Calculated properties

When Ga<sub>3</sub>Pb<sub>3</sub>Ca<sub>2</sub> [#115] is calculated with PW91, the density of states within about 0.2 eV of the Fermi level is 0.424 states/eV per atom.
When RhMn<sub>4</sub>Li<sub>7</sub>O<sub>12</sub> [#5] is calculated with MACE-MPA-0 (machine-learned potential), the bulk modulus is 120 GPa.
When rutile VO<sub>2</sub> (-1% [001] uniaxial strain) is calculated with PET-OMat-S (machine-learned potential) (remark: doubtful: it relaxed to a cell whose proportions differ from the given one's by over 8%), the volume is 10.3 Å³ per atom. When unstrained VO2 (P42/mnm) is measured, the volume is 9.77 Å³/atom (diffraction).
When ScYAl2N4 [P4/mmm] is calculated with AM05, the mean electron effective mass is 0.26 electron masses.
We ran PBE on CdSiO<sub>3</sub> [#12] (under an applied pressure of 6 GPa) and found that its volume is 10.5 Å³ per atom. Experiment gives CdSiO3 (P21/c) at ambient pressure a volume of 12.62 Å³/atom (293 K, diffraction).
We ran HSE06@PBE on In<sub>2</sub>O<sub>3</sub> [#62] (remark: doubtful: a single step from semilocal orbitals may not be sound here) and found that its computed band gap is 0.64 eV. Experiment gives In2O3 (cubic, Ia-3) a band gap of 2.6 eV (indirect, forbidden).
We ran PBEsol on ZnCdSe<sub>2</sub> [#8] and found that its hole mass (harmonic mean over directions) is 0.204 m_e.
We ran LDA on Zn<sub>3</sub>CdTe<sub>4</sub> [#215] and found that its volume is 28.3 Å³ per atom.
When Ca<sub>3</sub>O<sub>2</sub>Se [#164] is calculated with SevenNet-0 (machine-learned potential), the elastic constant C44 is 47.81 GPa, the Poisson's ratio (Hill average) is 0.263, the longitudinal speed of sound in a polycrystal is 5.724 km/s, the transverse speed of sound in a polycrystal is 3.246 km/s and the elastic Debye temperature is 411.1 K.
We ran PET-MAD-S 1.6+D3(BJ) (machine-learned potential) on Ga<sub>5</sub>InTe<sub>6</sub> [#8] and found that its shear modulus (Hill average) is 15.74 GPa, its Young's modulus (Hill average) is 38.85 GPa and its Poisson's ratio (Hill average) is 0.234.
When MoAsF [#160] (+2.25% [1-100] uniaxial strain) is calculated with PBE+D3(BJ), the lattice constant a is 3.079 Å, the lattice constant c is 17.91 Å, the density is 6.520 g/cm³, the mean distance to the nearest neighbour is 2.302 Å, the shortest distance from As to its first shell of neighbours is 2.530 Å and the longest distance from As to its first shell of neighbours is 2.549 Å.
We ran optB88-vdW on Mo<sub>3</sub>WC<sub>4</sub> [#44] and found that its computed band gap is 0.00 eV.
When Fe4N [Pm-3m] (+0.5% uniaxial strain along [001]) is calculated with SevenNet-0 (machine-learned potential), the energy relative to the unstrained cell is 0.298 meV/atom and the uniaxial stress, positive in tension is 1.910 GPa.
We ran r2SCAN on Ti<sub>7</sub>C<sub>3</sub>N<sub>4</sub> [#160] ((11-20)-plane biaxial strain: -1.5%) and found that its strain normal to the (11-20) plane is 0.856 %.
When Al<sub>8</sub>Se<sub>5</sub>S<sub>3</sub> [#6] ((001)-plane biaxial strain: +2.4%) is calculated with optB88-vdW, the hole mass (harmonic mean over directions) is 0.451 m_e.
When WPbO<sub>5</sub> [#6] is calculated with PBE (remark: doubtful: it includes the strain energy of another functional's geometry), the formation energy is -1.56 eV per atom.
When Al<sub>4</sub>Cu<sub>2</sub>NiPt [#47] (+2% equibiaxial strain in (001), other strain components zero) is calculated with PBEsol, the density of states within about 0.2 eV of the Fermi level is 0.253 states/eV per atom, the energy relative to the unstrained cell is 9.786 meV/atom and the mean in-plane stress, positive in tension is 5.838 GPa.
We ran MACE-MPA-0+D3(BJ) (machine-learned potential) on In<sub>2</sub>O<sub>2</sub>BrI [#99] and found that its volume is 20.7 Å³ per atom.
When TiHfO<sub>4</sub> [#123] is calculated with SevenNet-l3i5 (machine-learned potential), the formation energy is -3.08 eV per atom. When TiHfO4 (orthorhombic alpha-PbO2 type, disordered, Pbcn) is measured, the formation enthalpy is -2034 kJ/mol, or -3.513 eV/atom (powder, 298 K, oxide-melt solution calorimetry with tabulated oxide enthalpies).
We ran rev-vdW-DF2 on W<sub>2</sub>SSe<sub>3</sub> [#156] ((0001)-plane biaxial strain: -3.6%) and found that its hole mass (harmonic mean over directions) is 0.684 m_e, its energy relative to the unstrained cell is 42.47 meV/atom and its mean in-plane stress, positive in tension is -9.990 GPa.
When LaLuO3 [C2/m] is calculated with PBE, the formation energy is -3.49 eV per atom.
We ran MACE-MPA-0 (machine-learned potential) on Fe<sub>3</sub>Co<sub>2</sub> [#12] and found that its lowest optical phonon at the zone centre (negative if imaginary) is 134.3 cm⁻¹.
When In2Ga5P7 [R3m] (+1.5% uniaxial strain along [1-100]) is calculated with PET-OMAD-S+D3(BJ) (machine-learned potential), the energy relative to the unstrained cell is 1.627 meV/atom and the uniaxial stress, positive in tension is 1.600 GPa.
We ran TPSS on AgSb<sub>2</sub>AlTe<sub>5</sub> [#156] (remark: doubtful: it includes the strain energy of another functional's geometry) and found that its formation energy is -0.15 eV per atom.